Calculated properties

| compound | space group | theory | formation energy per atom [eV/atom] | experimental value |
|---|---|---|---|---|
| β-Si3N4 | P63/m | GGA-PBEsol | -1.17 | formation enthalpy = -828 kJ/mol (powder, 298.15 K, fluorine combustion calorimetry) |
| AlSb | F-43m | DFT-LDA | -0.20 | formation enthalpy = -50.2 kJ/mol, or -0.26 eV/atom (zincblende, 300 K) |
| Y2InGa3N6 | #157 | GGA-PBEsol | -0.70 | - |
| Hf3SiO8 | Immm | MACE-MPA-0 (machine-learned potential) | -3.37 | - |
| Hf2N2Se | #164 | r²SCAN | -1.96 | - |
| Hf4ZrTi2IrSi8 | #6 | GGA-PBEsol | -0.79 | - |
| silver bismuth disulfide | #166 | GGA-PBEsol | -0.20 | AgBiS2 (phase not stated): formation enthalpy = -118.6 kJ/mol, or -0.3073 eV/atom (298 K, EMF) |
| Cs5ClBr4 | I4/m | GGA-PBEsol | -1.93 | - |
| GaAlSbAs | #8 | SevenNet-0+D3(BJ) (machine-learned potential) | -0.24 | - |
| Hf2Ta3 | #12 | rev-vdW-DF2 | 0.11 | - |
| In2AlSb3 | #119 | PBEsol+D3(BJ) | 0.00 | - |
| Ga3AlS6 | #8 | GGA-PBE | -0.70 | - |